DFT results

Q: What does r2SCAN give for cubic Mg-Zr-Cu-Au compound MgZrCuAu (F-43m, No. 216)?
A: The shear modulus is 43.9 GPa, the Young's modulus is 117 GPa, the Poisson ratio is 0.34, the density is 8.95 g/cm³, the hydrostatic bulk modulus is 119 GPa and the universal anisotropy index is 1.1.

Task: estimate the r2SCAN result for Ba2NdBiO6 (C2/m).
Answer: mean Bader charge (Ba) 1.59 e, mean Bader charge (Nd) 2.18 e, mean Bader charge (Bi) 2.59 e and mean Bader charge (O) -1.32 e

Q: What does r2SCAN give for Ba4Nb2TcO12 (R3m)?
A: The electron density of states mass is 8.7 m_e, the effective density of conduction states at 300 K is 6.4e+20 per cm³, the distance to the next conduction band of its spin is 0.00 eV, the distance to the conduction bottom of the other spin is 0.33 eV, the hole mass is 8.5 m_e and the hole density of states mass is 7.8 m_e.

Q: What does r²SCAN+U+rVV10 give for monoclinic manganese indium chloride (MnInCl3) (C2/m, No. 12)?
A: The volume is 27.9 Å³/atom.

Q: What does r2SCAN give for tetragonal Pd-Cu-Au compound PdCu9Au2 (P4/mmm, No. 123)?
A: The bulk modulus is 165 GPa.

Q: What does r2SCAN give for Lu3Ir2Ge3 (Cmcm)?
A: The interband ε2 (3 eV) is 14 and the interband ε2 (5 eV) is 9.7.

Task: estimate the r2SCAN result for tetragonal Zr-V-Ag compound Zr2VAg (P4/mmm, No. 123).
Answer: mean spins with what they induce (V) 1.67 μB

Task: estimate the r²SCAN+rVV10 result for monoclinic Ba2N2Te (C2/c, No. 15).
Answer: nearest neighbours (N–N) 1.23 Å, nearest neighbours (Ba–N) 2.70 Å and nearest neighbours (Ba–Te) 3.42 Å

Task: estimate the r²SCAN shifted to the HSE06 gap + SOC result for tetragonal thallium silver copper chloride (Tl2AgCuCl4) (I-42m, No. 121).
Answer: calculated onset above band gap 0.43 eV, onset of direct absorption at 10 per μm 3.77 eV, direct absorption at 589 nm 0.00 per μm and efficiency of an ideal solar cell 0.5 μm thick by direct absorption 11.0 %

Q: What does r2SCAN give for tetragonal Ca-Y-Zn compound Ca4YZn5 (P4/mmm, No. 123) (remark: metallic, and in good metals electrons carry most of the heat)?
A: The bulk over shear modulus is 1.56, the longitudinal sound speed is 4.36 km/s, the transverse sound speed is 2.56 km/s, the mean sound speed is 2.84 km/s, the Debye temperature is 293 K and the minimum lattice thermal conductivity is 0.63 W/(m K).

Q: What does r²SCAN+U+rVV10 give for monoclinic Fe(HF2)F2 (C2/c, No. 15)?
A: The hole mass (at 2° from [101]) is 5.0 m_e and the hole mass (at 3° from [10−1]) is 15 m_e.

Task: estimate the r2SCAN result for tetragonal lithium chromium nitride (Li7CrN4) (P4_2/nmc, No. 137).
Answer: quadrupole coupling size (N) 0.487 MHz and highest NQR line (N) 0.376 MHz

Q: What does r²SCAN+U give for trigonal barium nickel osmium oxide (Ba2NiOsO6) (P-3m1, No. 164)?
A: The magnetisation is 0.008 T and the spin polarisation at Fermi level is 21 %.
Experimentally, it has a saturation moment per atom of 0.071 μB (powder, 5 K, SQUID isothermal magnetization).

Q: What does r2SCAN give for orthorhombic Mn-Cu-Au compound MnCu6Au5 (Immm, No. 71)?
A: The field gradient Vzz (Mn) is 2.65 ×10²¹ V/m², the field gradient's asymmetry (Mn) is 0.24, the quadrupole coupling size (Mn) is 21.1 MHz and the highest NQR line (Mn) is 6.27 MHz.

Task: estimate the r²SCAN+U result for triclinic Fe5Nb(PO4)6 (P1, No. 1).
Answer: magnetisation 0.13 T

Q: What does r²SCAN+rVV10 give for rhombohedral barium lanthanum indium selenide (Ba3LaInSe6) (R-3c, No. 167)?
A: The hole mass (in the ab plane) is 1.5 m_e and the hole mass (along c) is 2.5 m_e.

Q: What does r2SCAN give for Cs4CuGe2O7 (P-1)?
A: The volume is 22.1 Å³/atom.

Q: What does r2SCAN give for orthorhombic Sc-Co-Ag compound Sc6CoAg2 (Amm2, No. 38)?
A: The volume is 20.9 Å³/atom.

Q: What does r2SCAN give for hexagonal Ni-Cu compound NiCu (P6_3/mmc, No. 194)?
A: The absorption of a small sphere in water (400 to 700 nm) is 17 μm²/μm³ and the absorption of a small sphere in water (700 to 1350 nm) is 4.3 μm²/μm³.

Q: What does r2SCAN give for La2YRh4Ge3 (P-4m2)?
A: The plasma frequency is 3.24 eV, the rms Fermi velocity is 4.05 ×10⁵ m/s, the resistivity times mean free path is 19.6 ×10⁻¹⁶ Ω m², the lowest plasma frequency is 3.05 eV, the highest plasma frequency is 3.33 eV and the resistivity times mean free path along best axis is 17.6 ×10⁻¹⁶ Ω m².

Task: estimate the r²SCAN shifted to the HSE06 gap result for tetragonal KNaAgPS4 (I-4, No. 82).
Answer: refractive index at long wavelengths 2.10, electronic permittivity 4.42, refractive index at 589 nm 2.18, birefringence at long wavelengths 0.081, birefringence at 589 nm 0.089 and Abbe number 18

Q: What does r2SCAN give for hexagonal Gd-Mg-Cu compound GdMg2Cu9 (P6_3/mmc, No. 194)?
A: The energy of formation is -0.16 eV/atom.

Task: estimate the r²SCAN+rVV10 shifted to the HSE06 gap result for monoclinic zinc gallium bromide (ZnGa2Br8) (C2/m, No. 12).
Answer: refractive index at 589 nm (along b) 1.91, refractive index at 589 nm (at 33° from a) 1.97 and refractive index at 589 nm (at 32° from c) 2.00

Task: estimate the r²SCAN + SOC result for tetragonal cesium gallium bromide (Cs2GaBr5) (I4mm, No. 107).
Answer: valence spin splitting 0.00 meV, valence spin splitting coefficient α 0.06 eV Å and conduction spin splitting 0.00 meV